Calculated properties

SCAN+rVV10 gives a neutral N antisite on the Cr site (8-fold site) in tetragonal Cr8N (P42/mnm) (36-atom host supercell) (remark: doubtful: the cells may be in different spin or electronic states, so their differences needn't come from the stated change) a density of states within about 0.4 eV of the Fermi level of 0.401 states/eV per atom.
DFT-LDA gives NiAs-type AlP a density of states within about 0.4 eV of the Fermi level of 0.194 states/eV per atom.
r2SCAN meta-GGA predicts that monoclinic Zr8N2O3 (C2/m) has a formation energy of -1.9 eV/atom.
HSEsol predicts that the (010) surface of monoclinic Cu2SiS3 (Cc) (11.0 Å film) has a calculated band gap of 1.5 eV. In experiments on bulk Cu2SiS3 (Cc), the band gap is 2.56 eV (powder).
r2SCAN meta-GGA predicts that a neutral O vacancy defect (site 2 of 5) in monoclinic NbAlSc2O7 (Cm) (33-atom host supercell, chemical potentials taken from the elemental phases) has a formation energy of 6.7 eV.
HISS+SOC predicts that the (010) surface of WNiAl (Cmmm) (14.7 Å film) has a work function of 4.4 eV.
PET-OMAD-S (machine-learned potential) predicts that monoclinic SnGe2Si2C (Cm) has a formation energy of 0.3 eV/atom.
rVV10 predicts that hexagonal VMo2WTe8 (P-6m2) has a largest spin moment on one atom of 1.029 μB.